crystal	symmetry	functional	remark	result	experimental value
trigonal RhPdLiF6	P-31c	HSE	-	calculated smallest direct gap 3.40 eV	-
triclinic BiAgP2S6	P-1	HSE	-	calculated smallest direct gap 2.13 eV; calculated E_g^SOC 1.56 eV; calculated direct gap E_g,dir with spin-orbit coupling included 1.78 eV	band gap = 1.7 eV (powder, 295 K, diffuse reflectance)
monoclinic Ta4GdO12	Pm	HSE	-	calculated smallest direct gap 1.57 eV; calculated E_g^SOC 1.50 eV	-
Cs4ZnP2	R-3m	HSE	-	calculated smallest direct gap 1.94 eV; calculated E_g^SOC 1.60 eV	-
monoclinic C14H10Cl2N4	C2/c	HSE	-	calculated smallest direct gap 3.55 eV; calculated E_g^SOC 3.49 eV	-
C7H7NO2S	P21/c	HSE	-	calculated smallest direct gap 2.80 eV; calculated E_g^SOC 2.80 eV	-
tetragonal LaSe2	P4bm	HSE	-	calculated smallest direct gap 1.22 eV; calculated E_g^SOC 0.70 eV	LaSe2 (P21/c): band gap = 1.06 eV (film, optical transmission)
rhombohedral CrCaLi3N3	R-3	HSE	-	calculated smallest direct gap 1.90 eV	-
TlIn(SeO4)2	C2/m	HSE	-	calculated smallest direct gap 4.53 eV; calculated E_g^SOC 4.23 eV; calculated direct gap E_g,dir with spin-orbit coupling included 4.51 eV	-
rhombohedral ordered Mg0.75Hg0.25Br2	R-3m	HSE	-	calculated smallest direct gap 2.87 eV; calculated E_g^SOC 2.82 eV; calculated direct gap E_g,dir with spin-orbit coupling included 2.82 eV	-
tetragonal BaN2H4	I41/amd	HSE	-	calculated smallest direct gap 3.53 eV; calculated E_g^SOC 3.44 eV	-
rhombohedral CaS2O6	R3	HSE	-	calculated smallest direct gap 7.44 eV; calculated E_g^SOC 7.17 eV	-
monoclinic ZnRb2CsF6	P21/c	HSE	-	calculated smallest direct gap 0.93 eV	-
monoclinic Zn4O9As2	P21/c	HSE	-	calculated smallest direct gap 3.80 eV; calculated E_g^SOC 3.80 eV	-
trigonal KCoAu3C6N6	P312	HSE	-	calculated smallest direct gap 2.86 eV; calculated E_g^SOC 2.78 eV	-
rhombohedral ReSrBa2O6	R-3	r²SCAN	-	calculated smallest direct gap 0.25 eV; calculated E_g^SOC 0.06 eV	-
monoclinic C2H6O2N4	P21/c	HSE	-	calculated smallest direct gap 4.22 eV; calculated E_g^SOC 4.19 eV	-
cubic RhCaSr2O6	Fm-3m	HSE	-	calculated smallest direct gap 0.91 eV	-
CaIn2F8	C2/m	HSE	-	calculated smallest direct gap 6.25 eV; calculated E_g^SOC 6.04 eV	-
tetragonal MgGeN2	I-42d	HSE	-	calculated smallest direct gap 3.96 eV; calculated E_g^SOC 3.96 eV	MgGeN2 (Pna21): band gap = 4.28 eV (film, optical transmittance)
rhombohedral CuNa3Cl6	R-3m	HSE	-	calculated smallest direct gap 1.56 eV	-
monoclinic TiFe2O4	C2/c	HSE	-	calculated smallest direct gap 1.39 eV	TiFe2O4 (Fd-3m): band gap = 2.2 eV
triclinic C9H19O5P	P-1	HSE	-	calculated smallest direct gap 6.76 eV; calculated E_g^SOC 6.50 eV	-
orthorhombic ZnDyRbTe3	Cmcm	HSE	4f levels left out	calculated smallest direct gap 2.08 eV; calculated E_g^SOC 1.83 eV; calculated direct gap E_g,dir with spin-orbit coupling included 1.85 eV	-